orthorhombic PbSrHfTiO₆ [No. 25]
functional: GGA-PBEsol
atomic volume: 13.2 Å³ per atom

orthorhombic Sn₅Ge₂Si₅ [No. 25]
functional: GFN1-xTB (tight binding)
atomic volume: 26.5 Å³ per atom

t-zirconium dioxide, biaxial ε∥ = -0.8%, (001) plane
functional: LAK
atomic volume: 11.5 Å³ per atom
experimental value: unstrained ZrO2 (P42/nmc): volume 11.16 Å³/atom (diffraction)

monoclinic ordered Zn₀.₅Cd₀.₅O [No. 8], biaxial ε∥ = +2%, (010) plane
functional: PET-OMAD-S (machine-learned potential)
atomic volume: 14.0 Å³ per atom

monoclinic TaMo₂CN₂ [No. 8], biaxial ε∥ = +1.6%, (100) plane
functional: PET-OMat-S (machine-learned potential)
atomic volume: 10.8 Å³ per atom

trigonal In₂Al₄N₅Sb [No. 156], biaxial ε∥ = -1%, (0001) plane
functional: LDA
atomic volume: 13.8 Å³ per atom

monoclinic MgZn₂O₃ [No. 8], biaxial ε∥ = -1.6%, (001) plane
functional: LDA
atomic volume: 11.3 Å³ per atom

rhombohedral V₂CO [No. 166]
functional: LDA
atomic volume: 8.8 Å³ per atom

orthorhombic ordered Hf₀.₅Ti₀.₅Ge [No. 65], biaxial ε∥ = +1.5%, (100) plane
functional: PET-MAD-S 1.6 (machine-learned potential)
atomic volume: 17.5 Å³ per atom

Janus SnSSe, biaxial ε∥ = +2.4%, (0001) plane
functional: PBEsol+D3(BJ)
atomic volume: 22.8 Å³ per atom

6H-silicon carbide, initial structure: P63mc, variant 2
functional: revTPSS
atomic volume: 10.3 Å³ per atom
experimental value: volume 10.36 Å³/atom (6-layer polytype, diffraction)

trigonal Mo₂Cr₂CN₃ [No. 156], biaxial ε∥ = +0.5%, (10-10) plane
functional: GGA-PBE
remark: doubtful
atomic volume: 9.3 Å³ per atom

rhombohedral CdPbPSb [No. 160]
functional: RPBE
atomic volume: 35.0 Å³ per atom

rhombohedral LaTaP₂Cl₂ [No. 166]
functional: rev-vdW-DF2
atomic volume: 23.1 Å³ per atom

RuRh [R-3m]
functional: SCAN
atomic volume: 13.3 Å³ per atom

orthorhombic SrHfRu₂Ge₂ [No. 31], uniaxial strain ∥ [010]: -1%
functional: GGA-PBE
atomic volume: 19.4 Å³ per atom